Calculated properties

Calculations on rhombohedral Hf2Nb2CrN5 (hafnium niobium chromium nitride) (R3m) ((0001) plane strained biaxially by -1.5%) with PBEsol yield a lattice constant a of 3.064 Å, a lattice constant c of 37.82 Å, a density of 10.77 g/cm³, a mean distance to the nearest neighbour of 2.155 Å, a shortest distance from Hf to its first shell of neighbours of 2.182 Å and a longest distance from Hf to its first shell of neighbours of 2.193 Å.
With PBE, we obtain for trigonal Ga2AsBi (P3m1) a lattice constant a of 4.302 Å, a lattice constant c of 7.111 Å, a density of 6.169 g/cm³, a mean distance to the nearest neighbour of 2.582 Å, a shortest distance from Ga to its first shell of neighbours of 2.516 Å and a longest distance from Ga to its first shell of neighbours of 2.785 Å.
Measurements on NbMn2 (P63/mmc) find a = 4.89, c = 8 Å (C14, powder, second phase present, XRD Rietveld). With PBE, we obtain for hexagonal Nb-Mn compound NbMn2 (P63/mmc) a lattice constant a of 4.808 Å, a lattice constant c of 7.892 Å, a density of 8.526 g/cm³, a mean distance to the nearest neighbour of 2.511 Å, a shortest distance from Mn to its first shell of neighbours of 2.336 Å and a longest distance from Mn to its first shell of neighbours of 2.472 Å.
As measured, unstrained W2C (Mo2C type, P-3m1) has a density of 17.2 g/cm³ (pycnometer). As measured, unstrained W2C (α, C6 type, P-3m1) has a = 3.001, c = 4.728 Å (at 33.3 at.% C). Calculations on α-W2C (P-3m1) (+1.6% biaxial strain in the (0001) plane) with PBEsol yield a lattice constant a of 3.080 Å, a lattice constant c of 4.579 Å, a density of 16.76 g/cm³, a mean distance to the nearest neighbour of 2.121 Å, a shortest distance from W to its first shell of neighbours of 2.121 Å and a longest distance from W to its first shell of neighbours of 2.121 Å.
With PBEsol, we obtain for In5AlN6 (Cm) (at 5 GPa) a lattice constant a of 12.61 Å, a lattice constant b of 3.417 Å, a lattice constant c of 8.129 Å, a density of 6.721 g/cm³, a mean distance to the nearest neighbour of 2.042 Å and a shortest distance from N to its first shell of neighbours of 1.879 Å.
With PBEsol, we obtain for rhombohedral WTi3C4 (tungsten titanium carbide) (R-3m) ((0001) plane strained biaxially by -2%) a lattice constant a of 2.979 Å, a lattice constant c of 30.31 Å, a density of 8.030 g/cm³, a mean distance to the nearest neighbour of 2.129 Å, a shortest distance from C to its first shell of neighbours of 2.117 Å and a longest distance from C to its first shell of neighbours of 2.143 Å.
Experiment gives unstrained ZrO2 (P42/nmc) a = 3.599, c = 5.159 Å (powder X-ray diffraction). Experiment gives unstrained ZrO2 (tetragonal, P42/nmc) a density of 6.1 g/cm³. Calculations on t-ZrO2 (uniaxial strain ∥ [110]: +2%) with PBEsol yield a lattice constant a of 3.614 Å, a lattice constant c of 5.163 Å, a density of 6.070 g/cm³, a mean distance to the nearest neighbour of 2.083 Å, a shortest distance from O to its first shell of neighbours of 2.083 Å and a longest distance from O to its first shell of neighbours of 2.083 Å.
With PBEsol, we obtain for monoclinic Ge2CO6 (C2) ((001) plane strained biaxially by -1.6%) a lattice constant a of 7.567 Å, a lattice constant b of 4.861 Å, a lattice constant c of 5.347 Å, a density of 4.277 g/cm³, a mean distance to the nearest neighbour of 1.547 Å and a shortest distance from C to its first shell of neighbours of 1.393 Å.
Experimentally, unstrained SrCuSb (P63/mmc) has a = 4.527, c = 8.749 Å (295 K, powder XRD). With r²SCAN, we obtain for SrCuSb (P63/mmc) (+1% biaxial strain in the (0001) plane) a lattice constant a of 4.559 Å, a lattice constant c of 8.835 Å, a density of 5.701 g/cm³, a mean distance to the nearest neighbour of 2.900 Å, a shortest distance from Sb to its first shell of neighbours of 2.632 Å and a longest distance from Sb to its first shell of neighbours of 2.632 Å.
Experimentally, Ge (P63/mmc) has a = 3.986, c = 6.577 Å (nanostructure, synchrotron X-ray diffraction). Experimentally, Ge (fcc, Fd-3m) has a density of 5.32 g/cm³ (293 K). Calculations on lonsdaleite Ge with PBEsol yield a lattice constant a of 4.008 Å, a lattice constant c of 6.602 Å, a density of 5.252 g/cm³, a mean distance to the nearest neighbour of 2.458 Å and a shortest distance from Ge to another atom of 2.458 Å.
With PBEsol, we obtain for orthorhombic CsSrBr3 (cesium strontium bromide) (Pnma) (uniaxial strain ∥ [010]: -0.75%) a lattice constant a of 8.415 Å, a lattice constant b of 11.57 Å, a lattice constant c of 8.106 Å, a density of 3.875 g/cm³, a mean distance to the nearest neighbour of 3.112 Å and a shortest distance from Br to its first shell of neighbours of 2.980 Å.
With PBE, we obtain for hexagonal Fe2GaB2 (iron gallium boride) (P63/mmc) a lattice constant a of 2.780 Å and a lattice constant c of 14.68 Å.